We ran B1WC on a neutral Ar_{i} center in Sr2HgGe [Fm-3m] (supercell size: 32 atoms) (remark: doubtful) and found that its theoretical largest E_g near the Fermi energy is 0.315 eV and its theoretical HOMO-LUMO gap is 0.315 eV.

When a neutral La_{i} center in LaTa6Sn6 [P6/mmm] (supercell size: 26 atoms) is calculated with rev-vdW-DF2, the DOS within ~0.4 eV of E_F is 0.453 states/eV per atom.

We ran DFT-HSE06 on the (10-10) facet of Sc3PtZn3Si2 [P-62m] (thickness t = 22.5 Å) and found that its vacuum work function is 3.3 eV.

When Sc8SnGe3N2 [Amm2] is calculated with DFT-PBEsol, the V/N is 18 Å³ per atom.

Experimentally, Li2MnSnSe4 (orthorhombic) has a band gap of 2.03 eV. We ran DFT-HSE06 on Li2MnSnSe4 [I-4] and found that its theoretical largest E_g near the Fermi energy is 2.561 eV, its theoretical HOMO-LUMO gap is 2.561 eV and its highest spin magnetic moment among all atomic sites is 4.467 μB.

When C substituting for P in Y6SbP2Se3 [P-1] (1 in 6) is calculated with optB88-vdW, the DOS within ~0.4 eV of E_F is 0.305 states/eV per atom.

We ran DFT-HSE06 on a neutral C_{i} center in Y8Ge5Te [I-4] (28 atoms per supercell, pure elements as reference) (remark: doubtful: it includes the strain energy of another functional's geometry) and found that its formation energy is 0.9 eV.

We ran DFT-HSE06 on the (100) surface of FeRh2Ge [I4/mmm] (4.0 Å film) and found that its DOS within ~0.2 eV of E_F is 0.472 states/eV per atom, its spin polarization near the Fermi level is -26.72 % and its highest spin magnetic moment among all atomic sites is 3.604 μB.

When undoped La3CuGeS7 (P63) is measured, the band gap is 2.57 eV. We ran DFT (LDA) on Cl substituting for S (site 2 of 3) in La3CuGeS7 [P63] (1 in 14) and found that its theoretical largest E_g near the Fermi energy is 1.464 eV and its theoretical HOMO-LUMO gap is 0.000 eV.

When Li6VSbO8 [P2] is calculated with DFT-r2SCAN, the mixing enthalpy with respect to P2/c Li3VO4 and P2/c Li3SbO4 is 7.632 meV atom⁻¹.

When PtPdNi2 [R3m] is calculated with DFT-HSE06, the theoretical electronic band gap is 0.0 eV.

When a (0001) film of Rh2Pd3 (thickness ≈ 11 Å, indexed as {111} in the underlying cubic cell, Ru substituted for the outermost Rh) is calculated with MS1, the vacuum work function is 5.3 eV.

We ran HSEsol on Sr4Pd4Au4As4BiSb3 [I4mm] and found that its V/N is 22 Å³ per atom.

We ran WC on Ag2BiSbF8 [I4/mmm] (remark: doubtful: the cell and its end members may not have kept one structure) and found that its mixing enthalpy with respect to P4/mmm AgBiF4 and P4/mmm AgSbF4 is -0.099 meV atom⁻¹.

We ran DFT (LDA) on the (100) facet of SrIrCoB2 [I-4m2] (thickness t = 5.6 Å) and found that its DOS within ~0.2 eV of E_F is 0.589 states/eV per atom.

When the (100) surface of Cs2AuH5 [I4mm] (9.3 Å film) is calculated with HSEsol (remark: doubtful: it includes the strain energy of another functional's geometry), the surface energy σ is 0.2 J m-2.